Computed values

TiTa₄VC₄ [C2/m] (-1% biaxial strain parallel to (001)) was studied in DFT (PBE), where its mean density of states in a window of roughly ±0.2 eV centred on EF equals 0.251 states/eV per atom. Within HSE06 hybrid DFT, LuYO₃ [P3m1] (+1% biaxial strain parallel to (0001)) is found to have a calculated minimum direct band gap of 6.061 eV. Within HSE06@PBE, ordered Mg₀.₅Cd₀.₅Se [R3m] is found to have a calculated minimum direct band gap of 2.184 eV. alpha-quartz silicon dioxide [P3₂21] (-2% biaxial strain parallel to (0001)) was studied in DFT (PBEsol), where its lowest optical-branch frequency at the BZ center (negative for an imaginary mode) equals 128.0 cm^-1. Within DFT (PBEsol), face-centered cubic iridium is found to have a lattice constant a of 3.828 Å, a ρ of 22.75 g cm⁻³ and an average nearest-neighbor distance of 2.707 Å. Measurements on Ir (Fm-3m) find a = 3.839 Å (293 K) and a density of 22420 kg/m³ (fcc, 290 K). ZnSiN₂ (zinc silicon nitride) [P-6m2] was studied in SCAN (remark: doubtful), where its mean density of states in a window of roughly ±0.2 eV centred on EF equals 0.085 states/eV per atom. Within DFT (PBEsol), CdHg₃Se₂Te₂ [Pm] is found to have a V/N of 32 Å³ per atom. Within r2SCAN meta-GGA, Cu₂InGaO₄ [C2/m] (P = 2.5 GPa) is found to have an electron effective mass m* of 0.48 m0. Within DFT (PBEsol), Ba₂HfZrO₆ [P4/mmm] (-0.5% uniaxial strain parallel to [110]) is found to have a V/N of 14 Å³ per atom. double perovskite cesium sodium scandium chloride [Fm-3m] was studied in DFT (PBEsol), where its VRH Poisson's ratio equals 0.262, its polycrystalline longitudinal sound velocity equals 3.525 km/s, its shear sound speed (polycrystalline) equals 2.003 km/s and its Debye characteristic temperature from elastic data equals 217.9 K. stannite CZGSe (+2% biaxial strain parallel to (001)) was studied in DFT (PBEsol), where its V/N equals 22 Å³ per atom. When unstrained Cu2ZnGeSe4 (I-42m) is measured, the volume is 21.73 Å³/atom (diffraction). CsCl-type LiAu [Pm-3m] was studied in DFT (PBEsol), where its ρ equals 11.51 g cm⁻³ and its lattice constant a equals 3.087 Å.